At the GGA-PBEsol level, PbCl<sub>2</sub> (Fm-3m) shows an E<sub>form</sub> of -1.2 eV/atom. Experiment gives PbCl2 (Pnma) a formation enthalpy of -359 kJ/mol (standard enthalpy quoted from a thermochemical table).
At the GGA-PBEsol level, GaB2As3 (Cmc21) shows an E<sub>form</sub> of 0.0 eV/atom.
At the PW91 level, NiAs-type VP (P6<sub>3</sub>/mmc) (remark: doubtful: it includes the strain energy of another functional's geometry) shows an E<sub>form</sub> of -0.8 eV/atom. Experimentally, it has a formation enthalpy of -255.2 kJ/mol (298 K).
According to SevenNet-0 (machine-learned potential), MgZnHfSnO<sub>6</sub> (R3) has an E<sub>form</sub> of -2.4 eV/atom.
At the AM05 level, VNiSi (F-43m) (remark: doubtful: it includes the strain energy of another functional's geometry) shows an E<sub>form</sub> of -0.4 eV/atom.
At the GGA-PBE level, InGa2AlO6 (R3) shows an E<sub>form</sub> of -2.0 eV/atom.
At the PBE+D3(BJ) level, NaLiH<sub>4</sub>N<sub>2</sub> (Fdd2) (remark: doubtful: it includes the strain energy of another functional's geometry) shows an E<sub>form</sub> of -0.5 eV/atom.
According to GGA-PBEsol, Al<sub>4</sub>InP<sub>3</sub>Sb<sub>2</sub> (Cm) has an E<sub>form</sub> of -0.3 eV/atom.
At the PBE+D3 level, GaAl<sub>2</sub>N<sub>3</sub> (Cm) (remark: doubtful: it includes the strain energy of another functional's geometry) shows an E<sub>form</sub> of -1.2 eV/atom.
At the GGA-PBEsol level, Pd<sub>6</sub>SiGe<sub>2</sub> (P-6) shows an E<sub>form</sub> of -0.6 eV/atom.
At the rSCAN level, HfO<sub>2</sub> (P4<sub>2</sub>/nmc) (remark: doubtful: it includes the strain energy of another functional's geometry) shows an E<sub>form</sub> of -3.9 eV/atom. As measured, HfO2 (monoclinic, P21/c) has a formation enthalpy of -1144.7 kJ/mol (298 K).
According to WC, K2AgAuO4 (P-1) (remark: doubtful: it includes the strain energy of another functional's geometry) has an E<sub>form</sub> of -0.7 eV/atom.
According to GGA-PBEsol, SiGe<sub>2</sub>N<sub>4</sub> (P1) (remark: doubtful) has an E<sub>form</sub> of -0.5 eV/atom.
According to PBE+D3, Al<sub>4</sub>P<sub>3</sub>As (R3m) (remark: doubtful: it includes the strain energy of another functional's geometry) has an E<sub>form</sub> of -0.6 eV/atom.
At the rSCAN level, an ultrathin sheet of ZrSn<sub>2</sub>Se<sub>3</sub>S<sub>3</sub> (remark: doubtful: it includes the strain energy of another functional's geometry) shows an E<sub>form</sub> of -0.8 eV/atom.
At the MACE-MPA-0 (machine-learned potential) level, BiSbTe<sub>3</sub> (Immm) (remark: doubtful: it relaxed to a cell whose proportions differ from the given one's by over 8%) shows an E<sub>form</sub> of -0.1 eV/atom.